Simulation summary

We ran r2SCAN meta-GGA on scheelite-type BaWO₄ (I4₁/a, no. 88) and found that its static dielectric constant κ is 8.7. As measured, it has a static permittivity of 8.1 (scheelite, ceramic, microwave frequency).
When rock salt LiI is calculated with r2SCAN+D3, the static dielectric constant κ is 15.1. When LiI (Fm-3m) is measured, the static permittivity is 16.85.
We ran r2SCAN0 on the lithium magnesium vanadium oxide LiMgVO₄ (Cmcm, no. 63) and found that its static dielectric constant κ is 8.7. When it is measured, the static permittivity is 9.1 (microwave dielectric measurement).
We ran PBE0 on cochromite (CoCr₂O₄) and found that its static dielectric constant κ is 9.8.
When wurtzite BeO (P6₃mc, no. 186) is calculated with DFT (PBEsol), the static dielectric constant κ is 7.1. In the lab, it shows a static permittivity of 6.5 (298 K).
We ran PBE0 on corundum-type Mg₄Ta₂O₉ and found that its static dielectric constant κ is 12.0. Experimentally, it has a static permittivity of 11.5 (ceramic, microwave frequency).
We ran B3LYP on diamond cubic Si and found that its static dielectric constant κ is 10.9. Experiment gives it a static permittivity of 11.9 (bulk).
We ran PBE+D3 on wakefieldite (YVO₄) and found that its static dielectric constant κ is 12.0. Experiment gives it a static permittivity of 9.9 (polycrystal, microwave dielectric measurement).
We ran r2SCAN+D3 on the lithium barium tantalum oxide LiBa₄Ta₃O₁₂ (P6₃mc, no. 186) and found that its static dielectric constant κ is 34.2. Experiment gives LiBa4Ta3O12 (8H) a static permittivity of 28 (polycrystal, 298 K).
We ran r2SCAN+D4 on α-NbO2 (I41/a) and found that its static dielectric constant κ is 31.3. Measurements on it find a static permittivity of 28 (low-temperature phase (distorted rutile), in the basal plane, 298 K, IR reflectance oscillator fit).
We ran DFT-LDA on stibnite Sb₂S₃ (Pnma, no. 62) and found that its static dielectric constant κ is 77.5. Experimentally, it has a static permittivity of 15 (in the basal plane).
We ran DFT (PBEsol) on alpha-SnSe and found that its static dielectric constant κ is 57.3. Experimentally, it has a static permittivity of 45 (orthorhombic, distorted NaCl).